Calculated properties

Task: estimate the r²SCAN result for PbMgTi2O6 (R-3) (without spin polarization).
Answer: formation energy per atom -2.9 eV atom⁻¹

Task: estimate the r²SCAN result for LiN3 (R-3m).
Answer: formation energy per atom -0.2 eV atom⁻¹
When LiN3 (C2/m) is measured, the formation enthalpy is 10.8 kJ/mol (298 K).

Q: What does PBE give for Zr2Si (I4/mcm)?
A: The formation energy per atom is -0.8 eV atom⁻¹.
As measured, Zr2Si (I4/mcm) has a formation enthalpy of -210 kJ/mol (298 K).

Q: What does r²SCAN give for SrZrF6 (P4_2/m)?
A: The formation energy per atom is -4.2 eV atom⁻¹.

Task: estimate the PBE result for CeNiSn (Pnma).
Answer: formation energy per atom -0.6 eV atom⁻¹

Task: estimate the r²SCAN result for Cs3VTe4 (I-43m).
Answer: formation energy per atom -0.9 eV atom⁻¹

Q: What does r2SCAN+rVV10 give for LaAc2O4Br (P4/mmm)?
A: The formation energy per atom is -3.5 eV atom⁻¹.

Q: What does r²SCAN give for LaIrTe (Pnma) (without spin polarization)?
A: The formation energy per atom is -1.1 eV atom⁻¹.

Task: estimate the r²SCAN result for Sr2Bi2Ni3O12 (P312).
Answer: formation energy per atom -1.5 eV atom⁻¹

Q: What does r²SCAN give for Sr4FeSe5 (P4/nmm)?
A: The formation energy per atom is -1.9 eV atom⁻¹.

Task: estimate the r²SCAN result for MnSiN2 (I-42d).
Answer: formation energy per atom -1.0 eV atom⁻¹

Task: estimate the r²SCAN result for NiMnO3 (P6_322).
Answer: formation energy per atom -1.6 eV atom⁻¹

Task: estimate the r2SCAN+rVV10 result for cubic perovskite CsHgF3.
Answer: formation energy per atom -2.3 eV atom⁻¹

Q: What does r²SCAN give for NaSr5Si2Bi (Imm2)?
A: The formation energy per atom is -0.6 eV atom⁻¹.

Task: estimate the r²SCAN result for rhombohedral LaAlO3.
Answer: formation energy per atom -3.6 eV atom⁻¹
Experimentally, it has a formation enthalpy of -1801.6 kJ/mol (perovskite, 298 K).

Task: estimate the r2SCAN+rVV10 result for ordered Hf0.5Zr0.5Br2 (P-6m2).
Answer: formation energy per atom -1.4 eV atom⁻¹

Task: estimate the r2SCAN+D4 result for demicheleite-(I) (BiSI).
Answer: formation energy per atom -0.5 eV atom⁻¹
Measurements on it find a formation enthalpy of -116.3 kJ/mol (powder, 298 K, decomposition pressure measurements).

Task: estimate the r2SCAN+rVV10 result for LiLa2Rh2 (P4/mbm).
Answer: formation energy per atom -0.5 eV atom⁻¹

Q: What does r2SCAN+U+rVV10 give for Mn(OH)3 (Cc)?
A: The formation energy per atom is -1.4 eV atom⁻¹.
In experiments on Mn(OH)3 (phase not stated), the formation enthalpy is -212 kcal/mol (298 K, precipitated).

Q: What does r²SCAN give for Li2ScAlO4 (P2/m)?
A: The formation energy per atom is -3.0 eV atom⁻¹.

Q: What does r2SCAN+rVV10 give for Cs3W5S10F3 (P1)?
A: The formation energy per atom is -1.4 eV atom⁻¹.

Q: What does r²SCAN give for Mn6RhIrN (Pmmm)?
A: The formation energy per atom is -0.4 eV atom⁻¹.

Task: estimate the PBE result for Ce2Co3Al (R-3m).
Answer: formation energy per atom -0.3 eV atom⁻¹

Task: estimate the r²SCAN result for MgPH2Br (P222_1).
Answer: formation energy per atom -0.7 eV atom⁻¹

Task: estimate the r²SCAN result for KHg2 (Fd-3m).
Answer: formation energy per atom -0.2 eV atom⁻¹
In experiments on KHg2 (orthorhombic, Imma), the formation enthalpy is -0.267 eV/atom (298 K).

Q: What does PBE give for LiMnPdGe (F-43m)?
A: The formation energy per atom is -0.3 eV atom⁻¹.

Task: estimate the r2SCAN+U result for Ca2MnTeO6 (P21/c).
Answer: formation energy per atom -2.4 eV atom⁻¹

Q: What does r²SCAN give for Ga7Te8I5 (Pm)?
A: The formation energy per atom is -0.5 eV atom⁻¹.

Q: What does r2SCAN+rVV10 give for CsLi4Cl5 (Cmc21)?
A: The formation energy per atom is -2.1 eV atom⁻¹.

Q: What does r²SCAN give for Ba4CeMn3O12 (R-3m)?
A: The formation energy per atom is -2.8 eV atom⁻¹.

Q: What does r²SCAN give for RhGe3BAs4 (P1)?
A: The formation energy per atom is -0.2 eV atom⁻¹.

Q: What does r²SCAN give for Ti2PbBi (P-6m2)?
A: The formation energy per atom is -0.2 eV atom⁻¹.